First-principles data

PPbTe<sub>2</sub>Y<sub>4</sub> in Imma
functional: r²SCAN
density ρ: 6.216 g/cc
mean NN distance: 3.023 Å
length of lattice vector a: 8.629 Å
b lattice parameter: 12.20 Å
cell parameter along the c axis: 8.615 Å
mean Pb-site bond distance (CN = 6): 3.001 Å

La4NiAg2Ga in R-3m
functional: PBEsol
average DOS within approximately ±0.2 eV of the Fermi level: 0.855 states/eV per atom

Cd2InSbO6 in R3
functional: PBEsol
average electron effective mass: 0.15 m_0

BeCd<sub>4</sub>MgSe<sub>6</sub> in P3m1
functional: SevenNet-0 (machine-learned potential)
VRH shear modulus G: 12.04 GPa
E<sub>Hill</sub>: 33.14 GPa
elastic stiffness c11: 58.68 GPa
elastic stiffness c12: 36.42 GPa
elastic stiffness c13: 32.68 GPa
elastic stiffness c33: 85.34 GPa

AlB2-type B<sub>2</sub>Nb in P6/mmm, shear strain of +2.25% between the [1-100] and [11-20] directions
functional: HSE06
computed bandgap energy: 0.0 eV
experimental value: unstrained B2Nb (AlB2 type, P6/mmm): band gap = 0 eV (a metal, no gap)

LaIrRhPt3 in Imma
functional: mBEEF
average DOS within approximately ±0.4 eV of the Fermi level: 0.728 states/eV per atom

AlCu<sub>3</sub>GaHf<sub>2</sub>Ni in P3m1, (0001) biaxial strain, ε = +0.75%
functional: PBEsol
mean atomic volume: 15 Å³/atom

Ge<sub>2</sub>Si in I4/mmm, initial space group I4/mmm
functional: PBEsol
average DOS within approximately ±0.2 eV of the Fermi level: 0.423 states/eV per atom
average Fermi velocity: 11.77 10⁵ m/s

CdGeSe<sub>4</sub>Zn in I-4
functional: r²SCAN
mean atomic volume: 26 Å³/atom

CrAl in Fd-3m, +3% biaxial strain in the (110) plane, other dimensions held
functional: PET-OMat-S (machine-learned potential)
ΔE vs. the undeformed cell: 25.45 meV per atom
half-trace of the in-plane stress tensor (compression negative): 9.377 GPa

Li<sub>3</sub>Na<sub>2</sub>P<sub>2</sub>Rb in R-3m
functional: DD-r²SCANH
computed bandgap energy: 2.0 eV

RbS<sub>2</sub>Yb in P6<sub>3</sub>/mmc
functional: HSE06
remark: 4f levels left out
computed bandgap energy: 3.4 eV

CO<sub>2</sub> in Pa-3, pressure: 6 GPa
functional: r²SCAN+D3(BJ)
average electron effective mass: 0.91 m_0

O<sub>4</sub>Pb<sub>3</sub> in Pbam, (001) biaxial strain, ε = +0.5%
functional: HSE06
mean atomic volume: 18 Å³/atom
experimental value: unstrained O4Pb3 (P42/mbc): volume = 18.20 Å³/atom (293 K, diffraction)

C<sub>6</sub>H<sub>3</sub>I<sub>3</sub> in P2<sub>1</sub>2<sub>1</sub>2<sub>1</sub>, pressure: 3 GPa
functional: r²SCAN+D3(BJ)
remark: without LO-TO splitting
highest phonon wavenumber at q = 0 (without LO–TO splitting): 3200 1/cm

FeGaMnV in F-43m
functional: r²SCAN
remark: doubtful
formation energy from the elements: -0.2 eV atom⁻¹

Fe<sub>3</sub>Ni<sub>7</sub> in C2/m, (001) biaxial strain, ε = +1.5%
functional: MEAM (force field)
mean atomic volume: 11 Å³/atom

K4BeAsP in R3m
functional: r²SCAN
average electron effective mass: 0.31 m_0

AsIn<sub>3</sub>PSb in P3m1
functional: r²SCAN
mean atomic volume: 30 Å³/atom

Al<sub>6</sub>Hf<sub>2</sub>Ta<sub>3</sub> in Cmmm, using the Ta<sub>3</sub>W<sub>2</sub>Al<sub>6</sub> cell parameters
functional: r²SCAN
average DOS within approximately ±0.4 eV of the Fermi level: 0.570 states/eV per atom

Ag<sub>6</sub>O<sub>6</sub>Se in R-3, (11-20) biaxial strain, ε = -1%
functional: PBEsol
average DOS within approximately ±0.4 eV of the Fermi level: 0.224 states/eV per atom
ΔE vs. the undeformed cell: 0.777 meV per atom
half-trace of the in-plane stress tensor (compression negative): -0.806 GPa

ClFeO<sub>4</sub>W in Pmmn, udud magnetic order
functional: rMS-RPBEl
total magnetic moment per atom: 0.0 μB per atom

AuO<sub>2</sub>Sb in R-3m, (0001) biaxial strain, ε = -3%
functional: MS1
remark: doubtful: the gap is so narrow that the bands may be crossed or inverted
computed smallest direct gap: 1.704 eV

P<sub>6</sub>Re<sub>3</sub>Sb<sub>2</sub>W in Cm
functional: SevenNet-l3i5 (machine-learned potential)
remark: doubtful: it relaxed to a cell whose proportions differ from the given one's by over 8%
VRH shear modulus G: 44.82 GPa
E<sub>Hill</sub>: 122.0 GPa
isotropic Poisson ratio (VRH): 0.361
longitudinal wave speed c<sub>L</sub> in a polycrystal: 4.536 km s⁻¹
S-wave velocity of the polycrystalline material: 2.115 km s⁻¹
Debye temperature derived from elastic moduli: 280.3 K